{"formula": "gallium monoarsenide (GaAs)", "case": "thin (10-10)-oriented layer, ≈10 Å thick, As → Sb substitution at the outermost As sites", "xc": "HSE06@PBE", "remark": "doubtful: the step to a band edge, which was taken from another method's bands, may not hold here", "theoretical VBM–CBM gap [eV]": 0.77}
{"formula": "Mg4AsBr5", "sg": "P-62m", "xc": "PBEsol", "hole eff. mass (directional harmonic avg.) [m_0]": 1.546, "Voigt–Reuss–Hill shear modulus [GPa]": 9.20, "Young's modulus E in the Hill approximation [GPa]": 24.96, "C11 [GPa]": 38.07, "C12 [GPa]": 32.38, "C13 [GPa]": 11.99}
{"formula": "PbSnI6", "sg": "R3", "case": "sheet, 1 layer", "xc": "rev-vdW-DF2", "ionization potential [eV]": 6.29}
{"formula": "alpha-PbO2-type germanium(IV) oxide(010) surface", "sg": "Pbcn", "case": "13.5 Å thick layer", "xc": "PBEsol", "ionization potential [eV]": 7.76}
{"formula": "ordered CsI0.75Br0.25", "sg": "Im-3m", "xc": "AM05", "formation energy per atom [eV atom⁻¹]": -1.91}
{"formula": "NbWC(11-20) surface", "sg": "P3m1", "case": "6.2 Å thick layer", "xc": "MACE-MPA-0 (machine-learned potential)", "γ_surf [J m-2]": 2.76}
{"formula": "ordered Si0.75Ge0.25(010) surface", "sg": "Imm2", "case": "H-terminated 6.4 Å slab", "xc": "LDA", "ionization potential [eV]": 4.76}
{"formula": "ordered Ba0.25Sr0.75SnO3", "sg": "Im-3m", "xc": "rigid-ion Morse (force field)", "incompressibility [GPa]": 155}
{"formula": "gallium monosulfide (GaS)", "sg": "P-6m2", "case": "2D slab, 1-layer", "xc": "HSE06@PBE", "theoretical VBM–CBM gap [eV]": 3.28, "expt.": "GaS (2H hexagonal, P63/mmc): band gap = 2.7 eV (few layers, 5 layers, spectroscopic imaging ellipsometry)"}
{"formula": "ordered Sn0.125Si0.875C", "sg": "Pm", "case": "neutral point defect V_Si (site 5 of 7), 32 atoms per supercell, pure elements as reference", "xc": "PBE+D3(BJ)", "remark": "doubtful: it includes the strain energy of another functional's geometry", "formation energy E_f [eV]": 6.55}
{"formula": "MoTe4Br", "sg": "P-1", "case": "2D slab, 1-layer", "xc": "PBE+D3(BJ)", "average nearest-neighbor distance ⟨dNN⟩ [Å]": 2.772, "geometric thickness (center to center of the outermost atoms) [Å]": 4.601, "lattice constant a [Å]": 6.781, "b-axis lattice constant [Å]": 15.44}
{"formula": "YInN2(110) surface", "sg": "P4/mmm", "case": "4.8 Å thick layer", "xc": "PBEsol", "γ_surf [J m-2]": 0.91}
{"formula": "β-trigermanium tetranitride(0001) surface", "sg": "P63/m", "case": "7.7 Å thick layer", "xc": "PBE", "electron affinity χ [eV]": 5.03}
{"formula": "MnFe2CoNi2", "sg": "P2/m", "case": "(001) surface, 6.1 Å film", "xc": "WC", "remark": "doubtful: it includes the strain energy of another functional's geometry", "γ_surf [J m-2]": 2.43}
{"formula": "ordered Zr0.5Ti0.5C", "sg": "R-3m", "case": "point defect Hf_Ti, 1 of 7 replaced", "xc": "PBEsol", "substitutional energy [eV]": -0.18}
{"formula": "MoSeTe", "sg": "P-6m2", "case": "neutral point defect Se_Te, 24 atoms per supercell, pure elements as reference", "xc": "PET-OMAD-S (machine-learned potential)", "remark": "doubtful: it includes the strain energy of another functional's geometry", "formation energy E_f [eV]": -0.73}